1. MgZnO2 (Pmn21, No. 31), under biaxial strain of +1.6% in the (001) plane, other dimensions fixed: PBEsol+D3(BJ) calculated band gap 1.7 eV [experiment: MgZnO2 (alloy, P63mc): band gap = 4.5 eV (film)]
2. beta-HfMo2O8 (C2/c, No. 15), under biaxial strain of +2% in the (001) plane, other dimensions fixed: PBEsol calculated smallest direct gap 2.904 eV
3. CdCl2 (R-3m, No. 166), +4.5% biaxial strain parallel to (0001): LDA energy relative to the unstrained cell 19.70 meV/atom, mean in-plane stress, positive in tension 2.943 GPa
4. NbW2MoSe8 (Pmm2), -0.75% biaxial strain in the (010) plane: r2SCAN+D3(BJ) longest distance from W to its first shell of neighbours 2.540 Å, strain normal to the (010) plane 0.325 %
5. 3R-MoSSe (R3m, No. 160), +1% [11-20] uniaxial strain: GFN1-xTB (tight binding) volume 19 Å³ per atom
6. Bi2AlGaO6 (R-3, No. 148), at 15 GPa: PET-OMAD-S (machine-learned potential) volume 10 Å³ per atom
7. ReMo3S8 (Imm2): LDA volume 17 Å³ per atom
8. AsSbSTe2, two-dimensional structure, both in-plane lattice constants changed by -1%: PBE+SOC ionization potential 4.8 eV
9. ZrSi2C3 (I-4m2, No. 119): PBEsol (remark: doubtful: the gap is so narrow that the bands may be inverted) mean electron mass 0.27 electron masses
10. NaSmS2 (R-3m): PBE calculated band gap 0.0 eV
11. Cs2BiSbO4 (P1, No. 1): MACE-MPA-0+D3(BJ) (machine-learned potential) volume 24 Å³ per atom
12. TiSi2C3 (P3m1, No. 156), -2.25% biaxial strain parallel to (0001): LDA energy relative to the unstrained cell 17.13 meV/atom, mean in-plane stress, positive in tension -11.44 GPa